DFT results

DFT (PBEsol) run on GaAl₃BSb₅ (space group No. 160) finished: volume = 26.9 Å^3/atom
DFT-LDA run on AsSI (space group P-1) (remark: doubtful) finished: volume = 26.6 Å^3/atom
HSE06 hybrid DFT run on NaIn₄I₅ (space group No. 166) finished: volume = 41.7 Å^3/atom
r2SCAN+D3(BJ) run on C₂H₁₀N₂O₅ (space group No. 18), P = 4 GPa finished: volume = 7.0 Å^3/atom; vs measured: C2H10N2O5 (P21212) at ambient pressure: volume = 8.27 Å³/atom (diffraction)